DFT results

According to r2SCAN meta-GGA, Ti2FeAu (No. 123) has a largest sphere-integrated spin magnetisation of 2.09 μ_B.
At the r2SCAN+rVV10 level, MnAs2Se4 (No. 12) shows a largest sphere-integrated spin magnetisation of 4.33 μ_B.
According to r2SCAN meta-GGA, Zr3Zn3Ga (No. 44) has a largest sphere-integrated spin magnetisation of 0.23 μ_B.
At the r2SCAN meta-GGA level, Hf2Ti3Bi2 (C2/m) shows a largest sphere-integrated spin magnetisation of 1.09 μ_B.
According to r2SCAN+rVV10, BaCaMnS3 (No. 63) has a largest sphere-integrated spin magnetisation of 4.01 μ_B.
At the r2SCAN+U level, BCAO (BaCo2(AsO4)2) (No. 2) shows a largest sphere-integrated spin magnetisation of 2.57 μ_B. In experiments on BaCo2(AsO4)2 (R-3), the ordered moment is 2.9 μB (single crystal, for Co, 4.2 K, helimagnetic, moments in (001) plane, neutron diffraction).
At the r2SCAN meta-GGA level, Al2VS4 (C2/m) shows a largest sphere-integrated spin magnetisation of 2.31 μ_B.
According to r2SCAN meta-GGA, BaAg2GaF8 (No. 2) has a largest sphere-integrated spin magnetisation of 0.31 μ_B.
According to r2SCAN meta-GGA, L21 Co2HfAl has a largest sphere-integrated spin magnetisation of 1.17 μ_B.
At the r2SCAN meta-GGA level, Ti3Pd3Pt2 (No. 47) shows a largest sphere-integrated spin magnetisation of 0.71 μ_B.
At the r2SCAN meta-GGA level, Hf3Mn2Al6 (Pmmn) shows a largest sphere-integrated spin magnetisation of 2.98 μ_B and an altermagnetic stabilisation energy, min E_other − min E_AM of -36 meV per magnetic atom.
According to r2SCAN meta-GGA, KTlOs2O8 (C2/m) has a largest sphere-integrated spin magnetisation of 0.29 μ_B.
According to r2SCAN+rVV10, RuBrF3 (No. 65) has a largest sphere-integrated spin magnetisation of 1.08 μ_B.
At the r2SCAN meta-GGA level, Zr2MnZn (P4/mmm) shows a largest sphere-integrated spin magnetisation of 3.45 μ_B.
At the r2SCAN+U level, Ca2HfVO6 (No. 12) shows a largest sphere-integrated spin magnetisation of 0.78 μ_B.
At the r2SCAN+U level, CuCoO3 (No. 148) shows a largest sphere-integrated spin magnetisation of 0.90 μ_B.
At the r2SCAN+U level, Cs2HgPuBr6 (No. 59) shows a largest sphere-integrated spin magnetisation of 4.11 μ_B.
According to r2SCAN+U, Ba2FeInO5 (No. 74) has a largest sphere-integrated spin magnetisation of 3.65 μ_B and an altermagnetic stabilisation energy, min E_other − min E_AM of -0.5 meV per magnetic atom.
According to r2SCAN+U, Ag2MnF8 (No. 12) has a largest sphere-integrated spin magnetisation of 2.51 μ_B.
At the r2SCAN+U+rVV10 level, lishizhenite (ZnFe2(SO4)4·14H2O) shows a largest sphere-integrated spin magnetisation of 4.05 μ_B.
At the r2SCAN+U level, BaVAs2O8 (No. 14) shows a largest sphere-integrated spin magnetisation of 0.70 μ_B and an altermagnetic stabilisation energy, min E_other − min E_AM of 0.0 meV per magnetic atom.
At the r2SCAN+U level, Sr2CoMoO6 (No. 225) shows a largest sphere-integrated spin magnetisation of 2.61 μ_B.
At the r2SCAN meta-GGA level, HfCo2Zn (Fm-3m) shows a largest sphere-integrated spin magnetisation of 1.18 μ_B.
According to r2SCAN+U, Ag3Mn(PO4)2 (P-1) has a largest sphere-integrated spin magnetisation of 3.37 μ_B.
According to r2SCAN+rVV10, MnTl2SnPo4 (No. 121) has a largest sphere-integrated spin magnetisation of 4.44 μ_B.
According to r2SCAN+U+rVV10, Cs2PbMnBr6 (No. 164) has a largest sphere-integrated spin magnetisation of 4.57 μ_B.
According to r2SCAN meta-GGA, Co2GaAl (P4/mmm) has a largest sphere-integrated spin magnetisation of 0.71 μ_B, an avg. spin splitting (VBM − 1 eV to VBM) of 0.052 eV, an avg. spin splitting (CBM to CBM + 1 eV) of 0.028 eV and an altermagnetic stabilisation energy, min E_other − min E_AM of 2.7 meV per magnetic atom.
According to r2SCAN+rVV10, CsMnSb (No. 129) has a largest sphere-integrated spin magnetisation of 4.28 μ_B. Experimentally, CsMnSb (P4/nmm) has an ordered moment of 4.31 μB (powder, for Mn, 10 K, neutron diffraction).
At the r2SCAN meta-GGA level, Ti9ZnGa2 (No. 123) shows a largest sphere-integrated spin magnetisation of 0.57 μ_B and an altermagnetic stabilisation energy, min E_other − min E_AM of -5.1 meV per magnetic atom.
According to r2SCAN+U+rVV10, Rb3Cu2Br7 (No. 68) has a largest sphere-integrated spin magnetisation of 0.38 μ_B and an altermagnetic stabilisation energy, min E_other − min E_AM of -14 meV per magnetic atom.
At the r2SCAN meta-GGA level, FeRuRh2 (No. 123) shows a largest sphere-integrated spin magnetisation of 3.23 μ_B.
According to r2SCAN meta-GGA, BaMnGa3 (Pm-3m) has a largest sphere-integrated spin magnetisation of 2.50 μ_B.